As measured, MgTiO3 (R-3) has a highest zone-centre phonon of 714 cm⁻¹ (powder, 293 K, Raman spectroscopy).
Q: What does rigid-ion Morse (force field) give for MgTiO$_3$ (I4/m) (remark: without LO-TO splitting)?
A: The highest-frequency Γ mode without LO–TO splitting is 866 cm-1.

Task: estimate the r2SCAN+D3(BJ) result for Hf5S2Se4Te4 (P3m1).
Answer: cell volume per atom 26.6 Å³ per atom

Q: What does HSE06 give for Hg$_2$Cd$_4$S$_3$Se$_3$ (P3m1) (+1.6% biaxial strain in the (0001) plane)?
A: The calculated E$_g$^dir is 0.956 eV, the E$_{strained}$ − E$_{unstrained}$ is 3.749 meV atom⁻¹ and the mean in-plane stress (negative in compression) is 1.470 GPa.

Q: What does r2SCAN+rVV10 give for B$_3$N$_2$As (R32) (-2.25% biaxial strain in the (0001) plane)?
A: The cell volume per atom is 12.8 Å³ per atom.

Task: estimate the PBEsol result for In$_3$TiSn$_2$O$_6$ (C2/m) (C2/m order with 56% unlike pairs).
Answer: near-Fermi-level density of states (DOS, window half-width ≈ 0.4 eV) 0.198 states/eV per atom and total energy minus that of the C2/m configuration in which 67% of pairs are unlike -23.82 meV atom⁻¹

In the lab, HfO2 (Pbca) shows a = 5.06, b = 10.017, c = 5.228 Å (diffraction, on the paper's own axes). In the lab, unstrained HfO2 (phase not stated) shows a density of 10.2 g/cm³.
Q: What does r²SCAN give for antipolar orthorhombic HfO$_2$ (-1% uniaxial strain along [100])?
A: The lattice parameter a is 4.990 angstrom, the unit-cell parameter b is 9.994 angstrom, the unit-cell parameter c is 5.217 angstrom, the mass per unit volume is 10.75 g/cm^3, the mean distance to the closest neighbouring atom is 2.067 angstrom and the min. Hf–1NN distance is 2.034 angstrom.

Q: What does LDA give for AgSn (Cmmm) (remark: doubtful)?
A: The near-Fermi-level density of states (DOS, window half-width ≈ 0.2 eV) is 0.414 states/eV per atom.

Q: What does PBEsol give for MgBe$_4$SSe$_4$ (R3m) (+2% biaxial strain in the (10-10) plane)?
A: The orientationally averaged effective hole mass (harmonic average) is 0.561 m0, the E$_{strained}$ − E$_{unstrained}$ is 6.654 meV atom⁻¹ and the mean in-plane stress (negative in compression) is 2.947 GPa.

Q: What does HSE06 give for Ru$_3$PtNi$_2$ (P3m1)?
A: The calculated electronic band gap is 0.00 eV.

Task: estimate the PET-OMat-S (machine-learned potential) result for VNi (P4/nmm).
Answer: C44 97.83 GPa and Poisson's ratio ν$_H$ in the Hill approximation 0.350

Task: estimate the r²SCAN result for Y2Ni4AlSi3 (P-4m2) (-1.6% biaxial strain in the (001) plane).
Answer: E$_{strained}$ − E$_{unstrained}$ 4.852 meV atom⁻¹ and mean in-plane stress (negative in compression) -3.132 GPa

Experimentally, BiFeO3 (R3c) has a volume of 12.46 Å³/atom (298 K, diffraction).
Task: estimate the HSE06 result for rhombohedral BiFeO$_3$.
Answer: cell volume per atom 12.6 Å³ per atom

Task: estimate the HSE06 result for Zn$_2$SbTi$_3$O$_8$ (R-3m) (-1% biaxial strain in the (10-10) plane) (remark: doubtful: the cells may differ in a second way, such as a distortion that only some of them made, so their differences needn't come from the stated change).
Answer: E$_{strained}$ − E$_{unstrained}$ -2.618 meV atom⁻¹ and mean in-plane stress (negative in compression) -1.342 GPa

Q: What does SevenNet-l3i5 (machine-learned potential) give for Mg$_2$AsSb$_3$ (Cmc2$_1$)?
A: The isotropic shear modulus μ (Hill approximation) is 6.17 GPa, the Hill-averaged Young's modulus is 17.48 GPa, the Poisson's ratio ν$_H$ in the Hill approximation is 0.416, the v$_L$ (polycrystal) is 3.258 km s⁻¹, the polycrystalline transverse sound velocity is 1.236 km s⁻¹ and the Debye temperature from elastic constants is 129.5 K.

Q: What does LDA give for LiO$_2$ (Fm-3m)?
A: The enthalpy of formation is -0.30 eV/atom.

Q: What does HSE12 give for FeNiAl$_2$ (P4/mmm)?
A: The calculated electronic band gap is 0.00 eV.

Q: What does PET-OMat-S (machine-learned potential) give for CoNiAl3 (Imm2) (-1% biaxial strain in the (100) plane)?
A: The cell volume per atom is 13.2 Å³ per atom.

Q: What does PBEsol give for MgScCuZn (P4$_2$/mmc)?
A: The cell volume per atom is 16.8 Å³ per atom.

Q: What does MACE-MPA-0 (machine-learned potential) give for Ta$_2$NbW$_8$ (C2/m)?
A: The isotropic shear modulus μ (Hill approximation) is 124.6 GPa, the Hill-averaged Young's modulus is 332.4 GPa, the Poisson's ratio ν$_H$ in the Hill approximation is 0.334, the v$_L$ (polycrystal) is 5.340 km s⁻¹, the polycrystalline transverse sound velocity is 2.667 km s⁻¹ and the Debye temperature from elastic constants is 349.2 K.

Task: estimate the MACE-MPA-0 (machine-learned potential) result for HfFe$_2$B$_2$ (I4/mmm) (-0.75% biaxial strain in the (001) plane).
Answer: E$_{strained}$ − E$_{unstrained}$ 1.633 meV atom⁻¹ and mean in-plane stress (negative in compression) -3.436 GPa

Task: estimate the TASK result for C6H3I2NSe3 (P-1) (remark: doubtful).
Answer: electron effective mass 1.84 m0

Q: What does PBEsol give for Be3HgTe4 (P-43m)?
A: The compression modulus is 55 GPa.

Task: estimate the PBEsol result for Na3CrH6 (C2/m) (-1% biaxial strain in the (001) plane).
Answer: cell volume per atom 10.9 Å³ per atom

Task: estimate the r²SCAN result for RuCo$_5$ (Cmmm).
Answer: near-Fermi-level density of states (DOS, window half-width ≈ 0.2 eV) 0.752 states/eV per atom, spin polarization near the Fermi level -47.35 % and maximum local spin moment 1.900 μ_B